Computed values

crystal & space group & case & measured & functional & result \\
\hline
NbRhB & P-62m & - & - & r2SCAN meta-GGA & bulk modulus 281 GPa \\
H2 Li2 Pd1 & I4/mmm & - & - & r2SCAN, from the Fermi surface & direction-averaged plasma frequency 3.27 eV \\
Cl1 N1 Zr1 & P3m1 & - & - & r2SCAN+D4 & magnetic moment per atom 0.0 μB per atom \\
F6 Ni1 Rb2 & Fm-3m & - & volume = 16.83 Å³/atom (diffraction) & DFT (PBE) & V/N 18 A^3/atom \\
Ga2 H3 O9 P3 & P1 & - & - & DFT (PBE) & magnetic moment per atom 0.0 μB per atom \\
Cl & Cmce & - & cohesive energy = 1.4 eV per atom (solid, 0 K) & diffusion Monte Carlo on cohesion (with LDA's fixed nodes) & atomisation energy per atom calculated with diffusion QMC 1.43 eV per atom \\
B2 Ca1 & P6/mmm & - & - & DFT (PBE) & ΔHf -0.1 eV per atom \\
Fe2 Ge1 K4 O8 Zn1 & P1 & - & - & r2SCAN meta-GGA & ΔHf -1.8 eV per atom \\
Au1 Bi1 F8 & P-1 & - & - & r2SCAN+D4 & computed Eg^dir 1.58 eV \\
Cs1 Li5 S3 & C2/m & - & - & DFT (PBE) & V/N 21 A^3/atom \\
Au2 La1 Sn1 & P6_3/mmc & - & - & r2SCAN meta-GGA & V/N 24 A^3/atom \\
Al1 Bi1 O3 & Cm & - & - & r2SCAN+rVV10 & V/N 12 A^3/atom \\
Au3 Bi2 K3 & R-3m & start: HSE06 & - & GW (G0W0@HSE06) & computed band-gap energy 1.4 eV \\
Na2 O4 S1 & Fd-3m & - & - & HSE06 hybrid DFT & computed band-gap energy 6.7 eV \\
K1 O8 S2 Y1 & R32 & - & - & HSE06 hybrid DFT & V/N 16 A^3/atom \\
Bi4 Co1 Cu1 O8 & P-4 & - & - & r2SCAN+U & computed Eg^dir 1.22 eV \\